Simulation summary

When a sheet of BiSbTe3 (two layers, turned 180°, Te over Sb) is calculated with PET-OMAD-S+D3(BJ) (machine-learned potential), the binding energy of the two layers is 0.691 J/m². When MgCu2Sn (space group P63/mmc) is calculated with SCAN, the theoretical band gap is 0.00 eV. When a two-dimensional (2D) nanosheet of BiSbSeTe2 (two layers, parallel, Te over Se) is calculated with PBE+D3(BJ) (remark: doubtful), the electron affinity is 4.46 eV. When Ni6FePt (space group R-3m) (2 + 2 superlattice) is calculated with DFT (PBE), the volume is 11.7 Å³ per atom. Experimentally, PbS0.5Se0.5 (alloy, Fm-3m) has a band gap of 0.33 eV (300 K). When Pb2SSe (space group P4/nmm) is calculated with DFT (PBEsol), the theoretical band gap is 0.15 eV. We ran hybrid DFT (HSE06) on a two-dimensional (2D) nanosheet of Cr2Se2Te (remark: doubtful) and found that its electron affinity is 5.10 eV. In the lab, AlAs (F-43m) shows a band gap of 2.17 eV (indirect, approximate). We ran PBE0 on zinc-blende AlAs (space group F-43m) and found that its theoretical band gap is 2.96 eV. We ran DFT (PBE) on ZrNbCN (space group P4/nmm) (2 + 2 superlattice) (remark: doubtful: it includes the strain energy of another functional's geometry) and found that its formation energy is -1.21 eV per atom. We ran DFT (PBE) on GdGeSn (space group I-4m2) and found that its formation energy is -0.46 eV per atom. When Nb6GaSb (space group P-4m2) (2 + 2 superlattice) is calculated with DFT (PBEsol) (remark: doubtful), the density of states within about 0.4 eV of the Fermi level is 1.004 states/eV per atom. We ran PBE+D3(BJ) on a two-dimensional (2D) nanosheet of tin disulfide (two layers, parallel, S over a deeper S) and found that its binding energy of the two layers is 0.305 J/m². We ran r2SCAN+D3(BJ) on KNaLi2Cl2I2 (space group R3m) (1 + 1 superlattice) (remark: doubtful: it includes the strain energy of another functional's geometry) and found that its formation energy is -1.86 eV per atom. When TiWC (space group P3m1) is calculated with DFT (PBEsol), the density is 10.96 g/cm³, the mean distance to the nearest neighbour is 2.105 Å, the lattice constant a is 2.983 Å, the lattice constant c is 4.793 Å and the mean distance from W to its 3 nearest neighbours is 2.117 Å. When NaLiSb2Se4 (space group P21/m) (2 + 2 superlattice) is calculated with DFT (PBE), the volume is 25.9 Å³ per atom. In experiments on In2O3 (cubic bixbyite, Ia-3), the band gap is 2.7 eV (single crystal, photoemission). When In2O3 (space group P-3m1) is calculated with hybrid DFT (HSE06), the theoretical band gap is 2.14 eV. We ran GLLB-SC on Mg2CdZnSe2S2 (space group C2/m) (2 + 2 superlattice) and found that its hole mass (harmonic mean over directions) is 0.508 m_e. We ran PBE+D3(BJ) on a sheet of BiSbSe2Te (two layers, parallel, Se over Te) and found that its binding energy of the two layers is 0.417 J/m². We ran DFT (r2SCAN) on a two-dimensional (2D) nanosheet of molybdenum disulfide (two layers, parallel, S over Mo) (remark: doubtful) and found that its ionization potential is 5.60 eV. We ran HSE06@PBE on a two-dimensional (2D) nanosheet of WSeTe (two layers, parallel, Se over Te) (remark: doubtful) and found that its ionization potential is 4.20 eV. When SnGeSi4 (space group I-4m2) (1 + 1 superlattice) is calculated with rSCAN, the theoretical band gap is 0.43 eV. When Hg2TeSe (space group P3m1) is calculated with DFT (PBE), the theoretical band gap is 0.00 eV. When AgCuAl (space group I4mm) is calculated with MACE-MPA-0 (machine-learned potential), the bulk modulus is 98 GPa. We ran PET-OMat-S (machine-learned potential) on FeCoNi (space group Pmc21) (2 + 2 superlattice) and found that its volume is 11.1 Å³ per atom. When a sheet of SnSb2Te4 (two layers, parallel, Te over Sb) is calculated with rev-vdW-DF2, the lattice constant a is 4.338 Å, the mean distance to the nearest neighbour is 3.076 Å, the height between the outermost atoms is 25.40 Å and the spacing of the two layers' centres is 14.23 Å. We ran HSE06@PBE on a two-dimensional (2D) nanosheet of gallium(II) sulfide and found that its theoretical band gap is 3.34 eV. When a two-dimensional (2D) nanosheet of thallium(I) oxide (two layers, parallel, Tl over O) is calculated with PBE+D3(BJ), the theoretical smallest direct gap is 0.936 eV. When a two-dimensional (2D) nanosheet of indium monotelluride (two layers, turned 180°, Te over In) is calculated with PBEsol+D3, the binding energy of the two layers is 0.320 J/m². We ran DFT (r2SCAN) on Ga4SbAs3 (space group P3m1) and found that its volume is 24.3 Å³ per atom. We ran RPBE on KNaH2O2 (space group Pm) (remark: doubtful) and found that its hole mass (harmonic mean over directions) is 2.323 m_e. We ran PBE+D3(BJ) on a two-dimensional (2D) nanosheet of MnBi2Te4 and found that its ionization potential is 4.62 eV. When LuIr3B2 (space group P6/mmm) is calculated with PET-OMat-S (machine-learned potential), the volume is 13.4 Å³ per atom. We ran DFT (LDA) on a sheet of VS2 (two layers, parallel, S over S) and found that its net magnetic moment is 0.00 μB per atom.